DFT results

When P substituting for As in LaAsO4 (space group I41/a) (1 in 10) is calculated with HISS+SOC, the computed width of the largest electronic gap close to E_F is 7.457 eV and the computed occupied-unoccupied gap is 7.457 eV. We ran GW (G0W0@PBEsol) on the copper aluminum diselenide(101) surface (space group P4_2/m, tetragonal) (film thickness 4.2 Å) and found that its computed lowest direct bandgap is 3.907 eV. In experiments on bulk CuAlSe2 (I-42d), the band gap is 2.5 eV (optical absorption and thermoreflectance). When the (11-20) surface of In3GaN4 (space group R-3m) (8.0 Å film) is calculated with r²SCAN, the surface energy γ is 1.7 J m⁻². When the (100) surface of RbCuF3 (space group I4/mcm) (11.8 Å film) is calculated with r²SCAN, the computed electronic band gap is 0.0 eV. When a neutral Fe vacancy in ScFe4Ga (space group F-43m) (24-atom cell) is calculated with r2SCAN+rVV10, the density of states within about 0.4 eV of the Fermi energy is 0.742 states/eV per atom, the spin polarization near E_F is -35.73 %, the total magnetic moment per cell is 34.51 μ_B and the largest atomic spin magnetic moment is 2.713 μ_B. When the (101) surface of Ag2Cu5 (space group I4/mmm) (8.2 Å film) is calculated with r²SCAN, the density of states within about 0.2 eV of the Fermi energy is 0.291 states/eV per atom. We ran HSE on Te_P in NiYP2 (space group I-4m2, tetragonal) (1 out of 18) and found that its energy of substitution is 1.0 eV. We ran r2SCAN+SOC on Sc_Ca (next to 4 Ca and 12 Pt) in InPt8Ca3 (space group Cm, monoclinic) (1 out of 9) (remark: doubtful: it includes the strain energy of another functional's geometry) and found that its energy of substitution is 0.1 eV. We ran PET-MAD-S 1.6 (machine-learned potential) on Mo_Ti (site 2 of 2) in GaTi3O (space group Cmcm, orthorhombic) (1 out of 18) and found that its energy of substitution is 1.6 eV. We ran BEEF-vdW on neutral Ag_Mg in Ga3Ag3Mg (space group R-3, rhombohedral) (relative to the pure elements, supercell of 28 atoms) (remark: doubtful: it includes the strain energy of another functional's geometry) and found that its formation enthalpy is 0.5 eV. When neutral V_W in RuW2Ta2 (space group I4/mmm, tetragonal) (25-atom simulation cell) is calculated with r²SCAN, the average nearest-neighbor outward relaxation at the defect site is -0.045 Å and the greatest distance moved by any host atom is 0.064 Å. We ran SevenNet-l3i5 (machine-learned potential) on ScCoFeGe2 (space group I-4m2) and found that its frequency of the lowest Γ-point optical mode (negative values denote imaginary frequencies) is 102.9 cm-1.